Computed values

- WSSe, 2D sheet: LDA (VWN) calculated band gap E_g 1.68 eV
- orthorhombic CdGa2Pb2 (Cmmm): r2SCAN+D3(BJ) density of states within about 0.2 eV of the Fermi energy 0.454 states/eV per atom
- orthorhombic caustic soda (NaOH) (Pbcm), -0.75% biaxial strain parallel to (010): DFT-LDA (remark: doubtful: it relaxed to a cell whose proportions differ from the given one's by over 8%) calculated E_g^dir 3.975 eV
- rhombohedral Zn2SnSiO6 (R3): SevenNet-l3i5 (machine-learned potential) V/N 10.6 Å³ per atom
- NiAs-type cobalt monoarsenide: GGA-PBE V/N 13.8 Å³ per atom [experiment: CoAs (Cmcm): volume 13.43 Å³/atom (diffraction)]
- hexagonal manganese monotelluride (MnTe) (P63/mmc): PBE+rVV10L (remark: doubtful) density of states within about 0.2 eV of the Fermi energy 0.371 states/eV per atom
- Ruddlesden-Popper Sr3Mo2O7 (I4/mmm), -1% biaxial strain parallel to (001): RPBE density of states within about 0.4 eV of the Fermi energy 0.389 states/eV per atom, mean in-plane stress σ_∥ (positive = tensile) -2.792 GPa
- tetragonal Mn2Co2N (P4/mmm), -1% biaxial strain parallel to (110): r²SCAN magnetic moment per atom 1.89 μB/atom
- rock salt indium mononitride (Fm-3m), +2.4% biaxial strain parallel to (001): RPBE (remark: without LO-TO splitting) highest Γ-point phonon frequency 314 cm-1 [experiment: InN (F-43m): highest zone-centre phonon 457 cm⁻¹ (film, Raman scattering)]
- HfSSe, 2D sheet, biaxial in-plane strain ε = -1%: HSE06@PBE IP 6.21 eV
- monoclinic WMoN2 (Cc), (010) in-plane biaxial strain of +1.5%, no out-of-plane cell relaxation: r²SCAN density of states within about 0.4 eV of the Fermi energy 0.321 states/eV per atom, energy difference ΔE with respect to the unstrained lattice 12.15 meV atom⁻¹, mean in-plane stress σ_∥ (positive = tensile) 12.62 GPa
- orthorhombic Fe3Ni4Hg (Pmmm): vdW-DF-cx (remark: doubtful: it includes the strain energy of another functional's geometry) enthalpy of formation 0.06 eV/atom
- trigonal Co2ZrSi6 (P-3m1), -2% biaxial strain parallel to (11-20): GGA-PBE density of states within about 0.2 eV of the Fermi energy 0.318 states/eV per atom, energy difference ΔE with respect to the unstrained lattice 10.09 meV atom⁻¹, mean in-plane stress σ_∥ (positive = tensile) -5.564 GPa
- monoclinic Pb6Zn2S3Se5 (Pm), at the lattice parameters of Pb6Cd2S3Se5: r²SCAN ⟨d_NN⟩ 2.733 angstrom, average of the 6 shortest interatomic distances from the Zn site 2.859 angstrom
- B27 iron monoboride: MACE-MPA-0 (machine-learned potential) enthalpy of formation -0.39 eV/atom [experiment: formation enthalpy -73 kJ/mol (quoted from thermochemical reference data)]
- cubic elemental silicon (Si) (Ia-3): MACE-MPA-0 (machine-learned potential) v_t (polycrystal) 4.441 km s⁻¹, Debye temperature derived from elastic moduli 553.0 K [experiment: Debye temperature 517 K (polycrystal, calorimetric, low-temperature heat capacity); Si (Fd-3m): transverse speed of sound 5.4 km/s]
- rhombohedral Ge3Si3N8 (R3): GGA-PBEsol CBM effective mass 0.36 m₀
- trigonal BiInGa2O6 (P-3m1): GGA-PBEsol lowest optical-branch frequency at the BZ center (negative for an imaginary mode) 58.78 cm-1
- monoclinic CaPbHfTiO6 (Pm), pressure: 12 GPa: LAK (remark: doubtful: the cells may differ in a second way, such as a distortion that only some of them made, so their differences needn't come from the stated change) calculated band gap E_g 2.72 eV
- CrTiNbN3 (P-3m1), +3.6% uniaxial strain along [0001], other dimensions held: rSCAN density of states within about 0.4 eV of the Fermi energy 0.411 states/eV per atom, spin polarization ratio near the Fermi energy 4.04 %, highest spin moment of any atom 2.653 Bohr magnetons
- orthorhombic Sn2GeSiO8 (Cmmm), -1.2% [001] uniaxial strain: GGA-PBEsol lowest optical-branch frequency at the BZ center (negative for an imaginary mode) 121.1 cm-1, ⟨ε_∞⟩ 4.312, n_∞ (orientational average) 2.076
- monoclinic Ru3Sb4 (C2/m), uniaxial strain ∥ [010]: +2.25%, transverse dimensions constant: GGA-PBEsol ⟨d_NN⟩ 2.648 angstrom, shortest center-to-vertex distance in the Sb coordination polyhedron 2.599 angstrom, maximum first-shell Sb–neighbour separation r_max 2.820 angstrom
- rhombohedral Zn2LaSbO6 (R-3): GGA-PBEsol low-frequency dielectric constant 18.0
- InGaN2 (P3m1): MACE-MPA-0 (machine-learned potential) V/N 13.8 Å³ per atom
- cubic Cu4ICl3 (P-43m): GGA-PBEsol (remark: without LO-TO splitting) highest Γ-point phonon frequency 236 cm-1
- orthorhombic Sn2CSi5 (Cmm2), pressure: 4 GPa: GGA-PBEsol V/N 19.4 Å³ per atom
- rhombohedral Co2AgCu (R3m): EAM (force field) bulk modulus B_0 138 GPa
- rhombohedral SnC7 (R3): PET-MAD-S 1.6 (machine-learned potential) lowest optical-branch frequency at the BZ center (negative for an imaginary mode) -355.0 cm-1
- tetragonal Pr3Fe4Ge4 (I-42m): GGA-PBE enthalpy of formation -0.44 eV/atom
- trigonal ZnNiTe2 (P-3m1), at the lattice parameters of MnNiTe2: GGA-PBEsol ⟨d_NN⟩ 2.654 angstrom, average of the 8 shortest interatomic distances from the Zn site 2.761 angstrom
- B2 TiRu (Pm-3m): r²SCAN density of states within about 0.2 eV of the Fermi energy 0.223 states/eV per atom, Fermi velocity averaged over the Fermi surface 7.471 10⁵ m/s, modulus of rigidity (Hill average) 118.8 GPa, Young's modulus (Voigt–Reuss–Hill average) 304.2 GPa, C11 456.5 GPa, C12 117.8 GPa
- orthorhombic HfTi2TaO8 (Cmmm): GGA-PBE (remark: doubtful: it includes the strain energy of another functional's geometry) enthalpy of formation -3.03 eV/atom